## CaCu$_2$P$_2$ (No. 139)
r2SCAN+rVV10 results
density: 4.95 g/cm³
energy above competing phases: 17 meV/atom
cohesive energy: 4.18 eV/atom
states at Fermi level: 0.25 per eV per atom

## KTlCN2 (Cm)
HSE06 results
theoretical band gap: 2.9 eV

## YCdSn (No. 139)
PBEsol results
resistivity at 300 K of a square wire 8 nm wide: 34.6 μΩ cm

## monoclinic lithium metastannate (No. 15)
r2SCAN results
formation energy: -2.1 eV per atom

## ErOI (No. 129)
optB86b-vdW results
formation energy: -2.9 eV per atom

## CsCu2Ti2Te8 (Cm)
r2SCAN+rVV10, from the Fermi surface results
mean plasma frequency: 2.44 eV

## Na2TiMoO6 (R3)
HSE06 results
electronic permittivity: 3.75
lowest optical vibration at Γ: 168 cm⁻¹
highest vibration at Γ, with the longitudinal shift: 874 cm⁻¹

## indium monoiodide (No. 63)
HSE06+D3 results
volume: 35 Å³ per atom
experimental value: volume 37.35 Å³/atom (diffraction)

## dibismuth triselenide (No. 71)
HSE06 results
theoretical band gap: 0.8 eV
experimental value: Bi2Se3 (tetradymite type, R-3m): band gap 0.28 eV

## PbPtO2 (Imma)
r2SCAN results
electronic permittivity: 9.61
lowest optical vibration at Γ: 64 cm⁻¹
highest vibration at Γ, with the longitudinal shift: 596 cm⁻¹
mean frequency of the polar vibrations: 100 cm⁻¹

## Pd$_2$SnSb (No. 187)
PBEsol results
formation energy: -0.5 eV per atom

## Chevrel phase LiMo$_6$S$_8$
r2SCAN results
volume: 18 Å³ per atom

## hafnium tin carbide MAX phase, wavelength: 800, thickness: 10
PBEsol results
least plasma energy over polarisations: 3.96 eV
ratio of the second-greatest to the greatest of the three principal plasma energies: 1
reflectance at 800 nm: 50 %
plasmonic quality −ε1/ε2 at 800 nm: 0.00
lightness L*: 75
redness a*: -1

## LiBeSb (No. 62)
r2SCAN+rVV10 results
lowest optical vibration at Γ: 53 cm⁻¹
highest vibration at Γ, with the longitudinal shift: 459 cm⁻¹

## LaAu2In2 (I4/mmm)
PBEsol results
net magnetic moment: 0.0 μB per atom

## LiV$_3$Au$_2$H$_4$ (No. 123)
PBEsol results
formation energy: -0.3 eV per atom